Mg$_{2}$YBiO$_{6}$ [#146], point defect W$_{\mathrm{Bi}}$, 1 of 4 replaced | HSE06 | computed max. energy gap near E$_{F}$ 2.887 eV | computed energy gap between occupied and unoccupied states 0.000 eV
Zn$_{3}$Al$_{2}$Se$_{6}$ [#146], point defect Bi$_{\mathrm{Se}}$ (site 1 of 4), 1 of 24 replaced | HSE06 (remark: doubtful: the run may have ended in a false, metastable or unconverged electronic or spin state) | computed max. energy gap near E$_{F}$ 1.835 eV | computed energy gap between occupied and unoccupied states 0.000 eV
Cs$_{4}$AsI [#166], point defect V$_{\mathrm{Cs}}^{0}$ (next to 1 As), 24-atom simulation cell | AM05 | computed max. energy gap near E$_{F}$ 0.290 eV | computed energy gap between occupied and unoccupied states 0.000 eV
Ag$_{3}$TaSe$_{2}$Te$_{2}$ [#35], point defect Br$_{\mathrm{Te}}$, 1 of 8 replaced | HSE06 | computed max. energy gap near E$_{F}$ 1.035 eV | computed energy gap between occupied and unoccupied states 1.029 eV | net magnetic moment of the simulation cell (spin only) 1 μB | maximum local spin moment 0.531 μB
CdSiPAs [I212121], Bi substituting for As, 25% Bi | MGGAC | computed max. energy gap near E$_{F}$ 1.481 eV | computed energy gap between occupied and unoccupied states 1.481 eV
Hf2SnGeO8 [P2/m], neutral O vacancy (next to 1 Ge and 2 Hf), 24-atom cell | HSE06 | computed max. energy gap near E$_{F}$ 2.512 eV | computed energy gap between occupied and unoccupied states 2.512 eV
thortveitite-type Y$_{2}$Si$_{2}$O$_{7}$, point defect La$_{\mathrm{Y}}$, 1 of 6 replaced | BLYP | computed max. energy gap near E$_{F}$ 4.878 eV | computed energy gap between occupied and unoccupied states 4.878 eV
BaN$_{6}$ [#11], point defect Ge$_{\mathrm{N}}$ (site 5 of 6), 1 of 48 replaced | HSE06 | computed max. energy gap near E$_{F}$ 2.212 eV | computed energy gap between occupied and unoccupied states 2.212 eV | net magnetic moment of the simulation cell (spin only) 1 μB | maximum local spin moment 0.644 μB
chalcopyrite-type ZnSiP$_{2}$, point defect Pb$_{\mathrm{Si}}$, dopant: Pb, 25% | WC | computed max. energy gap near E$_{F}$ 0.577 eV | computed energy gap between occupied and unoccupied states 0.577 eV [measured: ZnSiP2 (chalcopyrite, I-42d): band gap = 2.1 eV (earlier experiments on single crystals)]
Na$_{2}$CdBr$_{4}$ [#65], point defect Cd$_{\mathrm{Na}}^{0}$, 28-atom simulation cell | HSE06 | computed max. energy gap near E$_{F}$ 3.651 eV | computed energy gap between occupied and unoccupied states 0.000 eV
Ba3V2O8 [R-3m] | HSE06 | computed max. energy gap near E$_{F}$ 5.493 eV | computed energy gap between occupied and unoccupied states 5.493 eV [measured: optical gap = 4.0 eV (rhombohedral, fundamental absorption boundary, optical absorption)]
CdZn$_{3}$S$_{4}$ [#115], point defect As$_{\mathrm{S}}$ (next to 2 Cd and 2 Zn), dopant: As, 25% | HSE06 | computed max. energy gap near E$_{F}$ 0.547 eV | computed energy gap between occupied and unoccupied states 0.000 eV [measured: Cd0.25Zn0.75S (alloy, P63mc): band gap = 3.2 eV (film, optical absorption)]
GaAl$_{3}$PAs$_{3}$ [#156], point defect Ge$_{\mathrm{P}}$, 1 of 4 replaced | r²SCAN+D3(BJ) | computed max. energy gap near E$_{F}$ 1.522 eV | computed energy gap between occupied and unoccupied states 0.000 eV
Zn$_{4}$STe$_{3}$ [#8], point defect Al$_{\mathrm{Zn}}$ (site 4 of 4), dopant: Al, 6.25% | LDA | computed max. energy gap near E$_{F}$ 0.613 eV | computed energy gap between occupied and unoccupied states 0.000 eV
Ge$_{2}$Si$_{5}$ [#12], point defect Ga$_{\mathrm{Si}}$ (site 3 of 5), 1 of 30 replaced | HSE06 | computed max. energy gap near E$_{F}$ 0.940 eV | computed energy gap between occupied and unoccupied states 0.000 eV
Hg$_{2}$Zn$_{4}$S$_{5}$Se [#156], point defect V$_{\mathrm{Hg}}^{0}$ (site 2 of 2), 36-atom simulation cell | LDA | computed max. energy gap near E$_{F}$ 0.496 eV | computed energy gap between occupied and unoccupied states 0.000 eV
K2NiF4-type Ca$_{2}$SiO$_{4}$ | B1WC | computed max. energy gap near E$_{F}$ 5.862 eV | computed energy gap between occupied and unoccupied states 5.862 eV
Mo$_{2}$SSe$_{2}$Te, sheet | mBEEF | computed max. energy gap near E$_{F}$ 1.419 eV | computed energy gap between occupied and unoccupied states 1.419 eV
Al5As2Sb3 [Cm], Si substituting for Sb (site 2 of 2), 1 in 9 | HSE06 | computed max. energy gap near E$_{F}$ 1.112 eV | computed energy gap between occupied and unoccupied states 0.000 eV
NaAgIn$_{2}$Te$_{4}$ [#121], point defect Cd$_{\mathrm{In}}$, 1 of 8 replaced | HSE06 | computed max. energy gap near E$_{F}$ 1.042 eV | computed energy gap between occupied and unoccupied states 0.000 eV
cubic SrTiO$_{3}$ [#221] | DD-RSH-CAM | computed max. energy gap near E$_{F}$ 4.418 eV | computed energy gap between occupied and unoccupied states 4.418 eV [measured: band gap = 3.2 eV (bulk)]
Ca$_{3}$Ga$_{2}$O$_{6}$ [#139], point defect N$_{\mathrm{O}}$ (2-fold site), dopant: N, 4.17% | B3LYP | computed max. energy gap near E$_{F}$ 2.485 eV | computed energy gap between occupied and unoccupied states 2.485 eV | net magnetic moment of the simulation cell (spin only) 1 μB | maximum local spin moment 0.657 μB
γ-CuMoO$_{4}$, point defect Li$_{\mathrm{Cu}}$ (site 1 of 3), 1 of 6 replaced | HSE06 (remark: doubtful: the run may have ended in a false, metastable or unconverged electronic or spin state) | computed max. energy gap near E$_{F}$ 1.876 eV | computed energy gap between occupied and unoccupied states 1.876 eV | net magnetic moment of the simulation cell (spin only) 2 μB
In$_{3}$GaAs$_{3}$Sb [#1], point defect As$_{\mathrm{i}}^{0}$, 32-atom simulation cell | HSE06 | computed max. energy gap near E$_{F}$ 0.214 eV | computed energy gap between occupied and unoccupied states 0.214 eV | net magnetic moment of the simulation cell (spin only) 1 μB | maximum local spin moment 0.201 μB
stannite Cu$_{2}$CdSiTe$_{4}$ [#121], point defect Sb$_{\mathrm{Te}}$, 1 of 16 replaced | r²SCAN+D4 | computed max. energy gap near E$_{F}$ 0.578 eV | computed energy gap between occupied and unoccupied states 0.000 eV
In$_{2}$Ga$_{3}$P$_{2}$As$_{3}$ [#8] | r2SCAN | computed max. energy gap near E$_{F}$ 0.534 eV | computed energy gap between occupied and unoccupied states 0.534 eV
BaGdAuSe$_{3}$ [#63], point defect V$_{\mathrm{Se}}^{0}$ (next to 2 Au, 2 Ba and 2 Gd), 36-atom simulation cell | HSE06 (remark: doubtful: the step to a band edge, which was taken from another method's bands, may not hold here) | computed max. energy gap near E$_{F}$ 2.183 eV | computed energy gap between occupied and unoccupied states 2.183 eV
AlB$_{3}$N$_{4}$ [#215] | HSE06 | computed max. energy gap near E$_{F}$ 4.968 eV | computed energy gap between occupied and unoccupied states 4.968 eV
Al$_{6}$N$_{5}$As [#146], point defect Ga$_{\mathrm{Al}}$ (site 2 of 4), 1 of 12 replaced | DD-PBE0 | computed max. energy gap near E$_{F}$ 3.355 eV | computed energy gap between occupied and unoccupied states 3.355 eV
CaMoO4 [C2/c], Re substituting for Mo, 1 in 4 | r²SCAN+rVV10 | computed max. energy gap near E$_{F}$ 2.879 eV | computed energy gap between occupied and unoccupied states 0.796 eV [measured: undoped CaMoO4 (tetragonal scheelite, I41/a): band gap = 4.5 eV (single crystal, optical absorption)]
InRhF$_{6}$ [#148], point defect Ni$_{\mathrm{Rh}}$, 1 of 4 replaced | AM05 | computed max. energy gap near E$_{F}$ 1.232 eV | computed energy gap between occupied and unoccupied states 0.000 eV
rocksalt AgCl [#225], point defect Pt$_{\mathrm{Ag}}$, 1 of 16 replaced | HSE06 (remark: doubtful) | computed max. energy gap near E$_{F}$ 0.931 eV [measured: undoped AgCl (Fm-3m): band gap = 3.2 eV (indirect)]